BiMoO4 (Cmcm) was studied in r2SCAN meta-GGA, where its free path beyond which half of the heat is carried at 300 K by the Boltzmann equation in r2SCAN equals 7.1 nm and its share of the heat-carrying phonons' scattering that is by four-phonon collisions at 300 K by the Boltzmann equation in r2SCAN equals 14.6 %.
Within r2SCAN meta-GGA, La3Ga5ZrO14 (P321) is found to have a largest coupling of a longitudinal thickness vibration of 0.2 %, a largest longitudinal piezoelectric strain coefficient of 2.4 pC/N, a largest longitudinal piezoelectric stress coefficient of 0.22 C/m², a largest transverse coefficient e31,f of a clamped film of 0.44 C/m², a largest longitudinal piezoelectric voltage coefficient of 13.8 mV m/N and a largest harvesting figure e31,f²/ε of 1.1 GPa.
the HfScSn (001) surface (P4/nmm, no. 129) was studied in r2SCAN meta-GGA, where its work function equals 3.55 eV.
Within r2SCAN+rVV10, the (11-20) surface of CdInPS (R3m) is found to have a surface energy of 0.71 J/m2.
8H-CSi was studied in a calculation of effective masses (r2SCAN on HSE06's structure, without spin-orbit coupling), where its density-of-states mass of the electrons equals 0.88 mₑ, its density-of-states mass of the holes equals 2.48 mₑ, its mean hole mass equals 1.21 mₑ, its electrons' least distance to the next band, among the states near their edge equals 0.04 eV, its electron mass in the lightest direction equals 0.33 mₑ and its electron mass in the heaviest direction equals 0.62 mₑ. Measurements on CSi (phase not stated) find a hole mass of 1 m_e. Measurements on CSi (α, wurtzite, P63mc) find an electron mass of 0.6 m_e.
the pyrochlore Hf2La2O7 (111) surface (Fd-3m, no. 227) was studied in r2SCAN meta-GGA, where its surface energy equals 1.20 J/m2.
Within r2SCAN, with independent particles, Al3Fe2 (I4/mmm, no. 139) is found to have a film's extinction coefficient k at 365 nm of 2.13 and a film's refractive index n at 365 nm of 3.18.
BeZnSi2As4 (I-42m) was studied in HSE06 hybrid DFT, where its formation energy equals -0.25 eV/atom.
Within r2SCAN meta-GGA, Mo4Ta (I4/mmm, no. 139) is found to have a volume of 16.1 Å³/atom.
The (11-2) surface of Co(SCN)2 (C2/m) was studied in r2SCAN meta-GGA, where its surface energy equals 0.10 J/m2.
HfTa2N (P4/nmm) was studied in the bands' velocities (r2SCAN, with PBEsol's spin-orbit correction), where its plasma energy in r2SCAN, with any correction for spin-orbit coupling equals 4.42 eV.
Cd3Ru2O9 (P-1) was studied in r2SCAN meta-GGA, where its shear modulus equals 24 GPa and its Young's modulus equals 65 GPa.
AlInN2 (Pna2_1, no. 33) was studied in HSE06 hybrid DFT, where its calculated least direct gap equals 2.81 eV. As measured, Al0.5In0.5N (alloy, wurtzite, P63mc) has an optical gap of 2.56 eV (film, sputtered on sapphire, degenerate n-type 10^20-10^21 cm-3, Burstein-Moss shifted).
Within the Boltzmann equation for a metal (on r2SCAN's electron-phonon coupling, with PBEsol's spin-orbit correction), Sc3Ir3Ge2B (P-62m) is found to have a mean free path of electrons at 300 K in r2SCAN, with any correction for spin-orbit coupling of 4.4 nm, a phonon-limited resistivity at 300 K in r2SCAN, with any correction for spin-orbit coupling of 30.39 μΩ cm, a resistivity at 300 K of a square wire 8 nm wide in r2SCAN, with any correction for spin-orbit coupling of 12.3 μΩ cm, a Drude lifetime of the electrons at 300 K in r2SCAN, with any correction for spin-orbit coupling of 7.0 fs, a ratio of the highest to the lowest resistivity by direction of 21.23 and a phonon-limited resistivity at 300 K along the best direction of 11.09 μΩ cm.
Within r2SCAN+rVV10, the As6Ca5Sn2 (100) surface (Pbam, no. 55) is found to have an ionization energy of 3.37 eV.
Within r2SCAN meta-GGA, the C3Ge3InN (011) surface (Pm, no. 6) (remark: may be polar) is found to have a surface energy of 1.90 J/m2.
ZnSiN2 (I-42d) was studied in r2SCAN meta-GGA, where its shear modulus equals 128 GPa and its Young's modulus equals 321 GPa.
the SSc4Se3 (010) surface (Cmmm, no. 65) was studied in DFT (PBEsol), where its surface energy equals 0.56 J/m2.
Ca2MoO6Ta (P2_1/c, no. 14) was studied in r2SCAN meta-GGA, where its calculated band gap equals 1.11 eV.
the elpasolite AgCl6Cs2Sb (221) surface was studied in r2SCAN+rVV10, where its surface energy equals 0.32 J/m2.
KLiO (Cmce) (temperature: 300, bands: hse06, carriers: electrons, doping: 19) was studied in phonons at Γ and the response to a field (r2SCAN), where its static permittivity, as AMSET was given it equals 9.3 and its polar phonon's effective energy equals 42 meV.
Within r2SCAN meta-GGA, B2Os5SiTa2 (P4/mbm, no. 127) is found to have a net magnetic moment of 0.00 μB/atom.
Rb3AuPb4 (Pmmn) was studied in r2SCAN meta-GGA, where its density equals 6.41 g/cm³, its energy above competing phases equals -35 meV/atom and its cohesive energy equals 2.48 eV/atom.
Within perturbation theory (r2SCAN), Mg3SeS2 (P-3m1) (temperature: 900, bands: hse06, carriers: holes, doping: 19) is found to have an electronic permittivity, as AMSET was given it of 5.2.
Ta5B6 (Cmmm) was studied in r2SCAN meta-GGA, where its density equals 13.77 g/cm³, its energy above competing phases equals -1 meV/atom, its cohesive energy equals 7.80 eV/atom and its states at Fermi level equals 0.23 per eV per atom.
Within DD-r2SCANH with spin-orbit coupling, alpha-GeSe (Pnma) is found to have a calculated band gap of 1.37 eV. Measurements on it find a band gap of 1.2 eV (optical).
CrO6Sc3 (R-3, no. 148) was studied in r2SCAN meta-GGA (remark: without scattering by spins), where its lattice thermal conductivity along a at 300 K by the Boltzmann equation in r2SCAN equals 19.53 W/(m K), its lattice thermal conductivity along b at 300 K by the Boltzmann equation in r2SCAN equals 19.53 W/(m K), its lattice thermal conductivity along c at 300 K by the Boltzmann equation in r2SCAN equals 17.35 W/(m K), its mean lattice thermal conductivity with one isotope of each element at 300 K by the Boltzmann equation in r2SCAN equals 18.83 W/(m K) and its lattice thermal conductivity in its best direction at 300 K by the Boltzmann equation in r2SCAN equals 19.53 W/(m K).
BBe3Fe2 (R-3m, no. 166) was studied in r2SCAN meta-GGA, where its largest atomic moment equals 2.43 μB, its magnetisation equals 1.09 T, its size of the spin polarisation at Fermi level equals 39 % and its lead of parallel spins over the best other order equals 114 meV per magnetic atom.
MgNi2Y2 (P4/mbm, no. 127) (spin-orbit: if heavy) was studied in r2SCAN with the coupling to phonons, where its Sommerfeld coefficient γ in r2SCAN, with any correction for spin-orbit coupling equals 11.22 mJ/(mol K²).
Within HSE06 hybrid DFT, Tm2O2S (P-3m1) (remark: 4f moments left out) is found to have a net magnetic moment of 0.00 μB/atom.
the AlIr3Sc2 (131) surface (Cmmm, no. 65) was studied in r2SCAN meta-GGA, where its work function equals 4.35 eV.
Within HSE06 hybrid DFT, CaZrV2O8 (I-4m2) is found to have a lattice thermal conductivity in HSE06 at 300 K in the best direction of 6.45 W/(m K).